Simulation summary

With PBE0, we obtain for RbO3Cl (space group R3m) (+0.8% uniaxial strain along [1-100]) a calculated direct gap E<sub>g</sub>,dir of 7.761 eV. Calculations on Ge<sub>2</sub>S<sub>5</sub>Sc<sub>2</sub> (space group P-3m1, #164) with HSE06 yield a calculated direct gap E<sub>g</sub>,dir of 1.376 eV. Calculations on Mg<sub>3</sub>O<sub>4</sub>Zn (space group Pm-3m, #221) ((001)-plane biaxial strain: +1%) with GW (G0W0@PBE) yield a calculated direct gap E<sub>g</sub>,dir of 5.006 eV. Calculations on HfO<sub>3</sub>Sn (space group I4/m, #87) with HSE06@PBE yield a calculated direct gap E<sub>g</sub>,dir of 2.413 eV. Calculations on a 2D slab of Mo<sub>3</sub>O<sub>12</sub>W (ε<sub>biax</sub> = -1% in plane) with HSE06@PBE yield a calculated direct gap E<sub>g</sub>,dir of 3.922 eV. With LDA, we obtain for As<sub>2</sub>STe<sub>2</sub> (space group Cm, #8) (at the lattice parameters of Sb<sub>2</sub>STe<sub>2</sub>) (remark: doubtful: the gap is so narrow that the bands may be crossed or inverted) a calculated direct gap E<sub>g</sub>,dir of 0.256 eV. With HSE06@PBE, we obtain for GeO<sub>4</sub>Pt<sub>3</sub> (space group Cm, #8) (remark: doubtful: the step to a band edge, which was taken from another method's bands, may not hold here) a calculated direct gap E<sub>g</sub>,dir of 0.652 eV. With HSE06@PBE, we obtain for GeN<sub>4</sub>Si<sub>2</sub> (space group Pm, #6) ([010], [100] shear strain component = +3%) a calculated direct gap E<sub>g</sub>,dir of 5.157 eV. Calculations on TiO2 (space group Pnma) (+2% biaxial strain in the (010) plane, other dimensions held) with PBE yield a calculated direct gap E<sub>g</sub>,dir of 2.746 eV. As measured, unstrained TiO2 (anatase, I41/amd) has a smallest direct gap of 3.5 eV. Calculations on wurtzite AlAs (space group P63mc) with LDA yield a calculated direct gap E<sub>g</sub>,dir of 1.808 eV. Experiment gives AlAs (phase not stated) a smallest direct gap of 3.13 eV (4 K). With HSE06, we obtain for beta-quartz GeO<sub>2</sub> a calculated direct gap E<sub>g</sub>,dir of 4.963 eV. Experiment gives GeO2 (rutile, P42/mnm) a band gap of 4.68 eV (10 K, optical absorption). With r2SCAN+D3(BJ), we obtain for S<sub>5</sub>Se<sub>3</sub>W<sub>4</sub> (space group Cm, #8) (Cm-type order, 35% pairs of dissimilar atoms) a calculated direct gap E<sub>g</sub>,dir of 1.217 eV.